Formula  Symmetry  Case  Functional  Remark  Volume per atom [Å3/atom]  lab value
ordered PbZr0.5Ti0.5O3  P4mm  P4mm-ordered, unlike-pair fraction 33%  PET-OMAD-S (machine-learned potential)  doubtful: it relaxed to a cell whose proportions differ from the given one's by over 8%  13.4  -
carbon dioxide  P4_32_12  -  GGA-PBEsol  -  7.6  CO2 (Pa-3): volume = 14.82 Å³/atom (150 K, diffraction)
GeSi3C3Sn  P3m1  (0001) in-plane biaxial strain of -1.5%  GGA-PBEsol  -  13.6  -
TaNbCN  P3m1  (11-20) in-plane biaxial strain of +2.4%  PET-OMat-S (machine-learned potential)  -  14.1  -
PtHg2  P4/mmm  uniaxially strained by -3% along [110]  vdW-DF2  -  25.3  unstrained PtHg2 (P4/mmm): volume = 21.33 Å³/atom (diffraction)
HfTiO4  I-4m2  +2.4% biaxial strain in the (001) plane  r²SCAN  -  13.0  -
rock-salt LaS  Fm-3m  -  GGA-PBEsol  -  24.5  volume = 24.24 Å³/atom (diffraction)
Ba2CaSn3O9  P-3m1  -  rigid-ion Morse (force field)  -  13.7  -
Rb2CdSeSO6  R-3m  -  SevenNet-0 (machine-learned potential)  -  17.3  -
ordered CdSe0.25Te0.75  P-4m2  -  Stillinger-Weber (force field)  -  32.3  -
ZnPtAgGa  F-43m  -  MACE-MPA-0 (machine-learned potential)  -  15.9  -
CuInSe2  P-4m2  -  MACE-MPA-0+D3(BJ) (machine-learned potential)  -  24.4  CuInSe2 (I-42d): volume = 24.24 Å³/atom (diffraction)
BiSbSe2Br2  P2_1/m  -  PBE+D3  -  30.6  -
Ba2TiSnO6  Pmm2  -  GGA-PBE  -  14.1  -
antimony(III) fluoride  Pnma  -  GGA-PBEsol  -  15.2  SbF3 (Ama2): volume = 16.76 Å³/atom (diffraction)
fcc zirconium  -  -  EAM (force field)  -  23.5  Zr (Im-3m): volume = 23.72 Å³/atom (diffraction)